1. KAt (space group Fm-3m), neutral K vacancy, 32-atom cell: hybrid DFT (HSE06) computed widest gap near the Fermi level 3.732 eV, net spin moment of the cell 1 μB, largest spin moment on one atom 0.088 μB
2. rhombohedral potassium niobate, Cs-on-K substitution (Cs$_{K}$), 1 in 9: hybrid DFT (HSE06) computed widest gap near the Fermi level 3.624 eV, computed gap between filled and empty levels 3.624 eV
3. BiInO$_4$ (space group P2/c): LAK (remark: doubtful) computed widest gap near the Fermi level 1.567 eV
4. CrLaP$_2$O$_8$ (space group P$\bar{3}$): optB88-vdW computed widest gap near the Fermi level 2.386 eV, computed gap between filled and empty levels 2.386 eV
5. TlKRb$_2$Br$_4$ (space group P2/m), neutral missing Rb atom (v$_{Rb}$) (site 2 of 2), 32-atom cell: hybrid DFT (HSE06) computed widest gap near the Fermi level 4.330 eV, net spin moment of the cell 1 μB, largest spin moment on one atom 0.060 μB
6. MgCd2Zn5O8 (space group Pm): DD-r2SCANH computed widest gap near the Fermi level 2.452 eV, computed gap between filled and empty levels 2.452 eV
7. Y$_4$Ba$_3$O$_9$ (space group R3), Ce-on-Y substitution (Ce$_{Y}$) (site 3 of 4), 1 in 8: hybrid DFT (HSE06) computed widest gap near the Fermi level 2.833 eV, computed gap between filled and empty levels 1.877 eV, net spin moment of the cell 1 μB, largest spin moment on one atom 0.879 μB; vs experiment: undoped Y4Ba3O9 (R3): band gap = 5.59 eV (powder, diffuse reflectance)
8. CuKS (space group Pnma): DFT (LDA) computed widest gap near the Fermi level 1.842 eV, computed gap between filled and empty levels 1.842 eV
9. AlSiCN (space group P3m1), Sn-on-Si substitution (Sn$_{Si}$), 1 in 18: M06-SX computed widest gap near the Fermi level 4.386 eV, computed gap between filled and empty levels 4.386 eV
10. ordered ZnS$_{0.25}$Se$_{0.75}$ (space group P3m1), neutral Zn on the S site (Zn$_{S}$), 32-atom cell: v2-sregTM computed widest gap near the Fermi level 0.859 eV, computed gap between filled and empty levels 0.000 eV
11. FeSO$_4$F (space group C2/c), Cd-on-Fe substitution (Cd$_{Fe}$), 1 in 4: r2SCAN+rVV10 (remark: not the ground state) computed widest gap near the Fermi level 1.358 eV, computed gap between filled and empty levels 0.000 eV
12. Ga6P4SbAs (space group C222): GLLB-SC computed widest gap near the Fermi level 1.425 eV, computed gap between filled and empty levels 1.425 eV
13. VLiN$_2$ (space group I$\bar{4}$2d), Zn-on-Li substitution (Zn$_{Li}$), 1 in 8: r2SCAN+D3(BJ)-ATM computed widest gap near the Fermi level 1.567 eV, computed gap between filled and empty levels 0.000 eV
14. Cr$_2$Ba$_3$S$_6$ (space group R$\bar{3}$c): DFT (r2SCAN) (remark: not the ground state) computed widest gap near the Fermi level 1.223 eV, computed gap between filled and empty levels 1.223 eV
15. TaLaBa$_2$O$_6$ (space group R$\bar{3}$), Mn-on-Ta substitution (Mn$_{Ta}$), 1 in 4: DD-RSH-CAM computed widest gap near the Fermi level 3.293 eV, computed gap between filled and empty levels 0.000 eV, net spin moment of the cell 2 μB, largest spin moment on one atom 3.333 μB
16. wolframite nickel tungstate, Sb-on-W substitution (Sb$_{W}$), 1 in 4: CAM-B3LYP (remark: not the ground state; doubtful) computed widest gap near the Fermi level 4.445 eV; vs experiment: NiWO4 (P2/c): optical gap = 3.0 eV (from a Tauc plot that assumes an indirect gap, at room temperature, by optical absorption, on a platelet of compacted powder)
17. CdBeSSe (space group P3m1), neutral missing Cd atom (v$_{Cd}$), 36-atom cell: DFT (r2SCAN) computed widest gap near the Fermi level 1.668 eV, computed gap between filled and empty levels 0.000 eV
18. Cd$_3$BeS$_4$ (space group I$\bar{4}$2m): PBEsol+D3(BJ) computed widest gap near the Fermi level 1.565 eV, computed gap between filled and empty levels 1.565 eV
19. Sn$_4$ZrS$_4$Se$_6$ (space group P3m1): r2SCAN+D3(BJ)-ATM computed widest gap near the Fermi level 0.789 eV, computed gap between filled and empty levels 0.789 eV
20. RhYH$_6$ (space group R$\bar{3}$m): DFT (LDA) computed widest gap near the Fermi level 0.820 eV, computed gap between filled and empty levels 0.820 eV
21. SnSi$_5$C$_6$ (space group Pmm2): N12 computed widest gap near the Fermi level 0.900 eV, computed gap between filled and empty levels 0.900 eV
22. Al2Se2Te (space group I41md), As substituting for Se, 1 in 16: DFT (r2SCAN) computed widest gap near the Fermi level 1.999 eV, computed gap between filled and empty levels 0.666 eV
23. ordered Cd$_{0.5}$Zn$_{0.5}$Se$_{0.5}$Te$_{0.5}$ (space group I2$_1$2$_1$2$_1$), Hg-on-Zn substitution (Hg$_{Zn}$), 1 in 8: HISS+SOC computed widest gap near the Fermi level 1.534 eV, computed gap between filled and empty levels 1.534 eV
24. MnTeMoO$_6$, neutral missing Mo atom (v$_{Mo}$) in a sheet, 36-atom cell: hybrid DFT (HSE06) computed widest gap near the Fermi level 2.268 eV, computed gap between filled and empty levels 2.268 eV, net spin moment of the cell 20 μB, largest spin moment on one atom 4.385 μB
25. Bi2SbGaTe6, sheet: optPBE-vdW (remark: doubtful: the cells may differ in a second way, such as a distortion that only some of them made, so their differences needn't come from the stated change) computed widest gap near the Fermi level 0.237 eV
26. ordered GaP$_{0.75}$As$_{0.25}$ (space group Cc): MS-B86bl computed widest gap near the Fermi level 1.411 eV, computed gap between filled and empty levels 1.411 eV; vs experiment: GaP0.75As0.25 (alloy, F-43m): band gap = 2.12 eV (300 K, indirect, single-crystal epitaxial film, optical measurement)
27. Sr$_4$SbBr$_5$ (space group C2/m), neutral missing Sr atom (v$_{Sr}$) (next to 4 Br and 2 Sb), 30-atom cell: PBEsol+D3(BJ) (remark: doubtful) computed widest gap near the Fermi level 1.011 eV
28. InSc$_5$YN$_7$ (space group Cm), neutral missing N atom (v$_{N}$) (site 7 of 7), 28-atom cell: HLE17 computed widest gap near the Fermi level 1.239 eV, computed gap between filled and empty levels 0.000 eV
29. Sn$_3$S$_5$Se, P-on-S substitution (P$_{S}$) (site 2 of 2) in a sheet, 1 in 20: hybrid DFT (HSE06) (remark: doubtful: differences from other cells or methods may come from unequal k-meshes, smearings or other settings) computed widest gap near the Fermi level 1.304 eV, computed gap between filled and empty levels 0.464 eV
30. ordered In$_{0.5}$Al$_{0.5}$P (space group Pm), Se-on-P substitution (Se$_{P}$) (site 1 of 6), 1 in 12: PBEsol+D3 computed widest gap near the Fermi level 1.161 eV, computed gap between filled and empty levels 0.000 eV; vs experiment: In0.5Al0.5P (alloy, F-43m): smallest direct gap = 2.61 eV (film, 6e+17 carriers per cm³, p-type cladding layer in laser structure, photoreflectance)
31. ordered In$_{0.6}$Ga$_{0.4}$As$_{0.4}$Sb$_{0.6}$ (space group R3m), N-on-As substitution (N$_{As}$) (next to 4 In), 1 in 8: PBE0-1/3+SOC computed widest gap near the Fermi level 0.740 eV, computed gap between filled and empty levels 0.740 eV
32. LaK$_3$F$_6$ (space group C2/m): DD-RSH-CAM computed widest gap near the Fermi level 12.41 eV, computed gap between filled and empty levels 12.41 eV